Simulation summary

Zn4SiGe3O12 (Cm), +3% biaxial strain in the (010) plane / HSE06 / largest Zn–ligand distance in the first coordination shell: 1.981 Å / ε⊥ (normal to the (010) plane): -0.259 %
V2Pd3Pt3 (Pmmm) / r²SCAN / average DOS within approximately ±0.2 eV of the Fermi level: 0.744 states/eV per atom / spin polarisation near the Fermi level: 47.17 % / maximum local spin moment: 1.335 Bohr magnetons
cubic Zn2Ca6N (Fm-3m) / HSE06 / calculated band gap: 0.00 eV
tetragonal FeWV6 (P4/mmm) / r²SCAN / average DOS within approximately ±0.2 eV of the Fermi level: 0.989 states/eV per atom
KTlAu2I4 (I222), -1.2% biaxial strain in the (010) plane / HSE06 / volume: 41.3 Å³/atom
hexagonal CuK2 (P6/mmm) / BLYP (remark: doubtful: it includes the strain energy of another functional's geometry) / E_form: 0.28 eV/atom
W5Ge3 (I4/mcm) / CHGNet 0.3.0 (machine-learned potential) / volume: 15.5 Å³/atom
tetragonal Pd6FeHf (P4/mmm), biaxial ε∥ = -1.6%, (001) plane / PBEsol / average DOS within approximately ±0.2 eV of the Fermi level: 0.507 states/eV per atom / spin polarisation near the Fermi level: -21.35 % / maximum local spin moment: 3.330 Bohr magnetons / E_MCA (positive: easy axis, negative: easy plane): 0.015 meV per atom / magnetocrystalline anisotropy energy per unit volume (positive values favor an easy axis): 0.165 MJ/m³ / mL (most magnetic element): 0.082 Bohr magnetons
orthorhombic zirconium triselenide (Cmcm), under 3 GPa / rev-vdW-DF2 / volume: 21.9 Å³/atom [observed: ZrSe3 (P21/m) at ambient pressure: volume = 23.89 Å³/atom (diffraction)]
monoclinic Y3MgLi2S6 (C2/m) / r2SCAN-L (remark: doubtful: the cell isn't fully relaxed) / E_form: -1.99 eV/atom
orthorhombic GaPtMo (Cmmm), +2% [100] uniaxial strain, lateral dimensions fixed / LDA / average DOS within approximately ±0.2 eV of the Fermi level: 0.629 states/eV per atom
rhombohedral GaCr2N (R3m) / HSE06 / magnetic moment per atom: 1.31 μB/atom
cubic VRbBr6 (F-43m), +4.5% [001] uniaxial strain / r²SCAN / volume: 35.4 Å³/atom
orthorhombic PbSrCu2Lu2S6 (Amm2), -1.5% [100] uniaxial strain / PBEsol / CBM effective mass: 0.63 mₑ
alpha-Ti (P63/mmc), +1% biaxial strain in the (11-20) plane, other dimensions held / PBEsol / calculated band gap: 0.00 eV [observed: unstrained Ti (P63/mmc): band gap = 0 eV (a metal, no gap)]
monoclinic TaCsAs2O8 (C2/m) / HSE06 / volume: 18.6 Å³/atom